Simulation summary

| compound | symmetry | case | measured | theory | remark | result |
|---|---|---|---|---|---|---|
| tetragonal Hf1 O5 W1 | I4mm, tetragonal | in the unit cell of TiWO<sub>5</sub> | - | GGA-PBE | - | electron effective mass 0.43 electron masses |
| Ge3Si3N8 | Imm2 | +1.5% biaxial strain in the (100) plane | - | GGA-PBE | - | hole mass (harmonic mean over directions) 0.777 m_e; energy relative to the unstrained cell 7.744 meV/atom; mean in-plane stress, positive in tension 8.820 GPa |
| trigonal Pb1 S1 Se1 Zn1 | P3m1, trigonal | - | - | GGA-PBE | doubtful | mean electronic relative permittivity 7.256; long-wavelength refractive index (mean over directions) 2.694 |
| MgCdSe2 | P3m1 | - | - | PBE0@PBE | - | calculated smallest direct gap 2.938 eV |
| orthorhombic Co1 Ni1 Si2 | Pmn2<sub>1</sub>, orthorhombic | [001], [010] shear strain component = +1.12% | - | DFT-LDA | - | mean distance to the nearest neighbour 2.238 Å; shortest distance from Co to its first shell of neighbours 2.241 Å; longest distance from Co to its first shell of neighbours 2.694 Å |
| orthorhombic B7 Re1 Y3 | Cmcm, orthorhombic | -2.4% isotropic strain within the (001) plane | - | PET-OMat-S (machine-learned potential) | - | energy relative to the unstrained cell 16.33 meV/atom; mean in-plane stress, positive in tension -9.475 GPa |
| Pb2SeTe | P3m1 | - | PbSe0.5Te0.5 (alloy, Fm-3m): band gap 0.3 eV (300 K, optical gap) | HSE06@PBE | - | calculated smallest direct gap 1.482 eV |
| luberoite (Pt<sub>5</sub>Se<sub>4</sub>) | - | -4.5% isotropic strain within the (001) plane | - | rSCAN | - | density of states within about 0.4 eV of the Fermi level 0.280 states/eV per atom |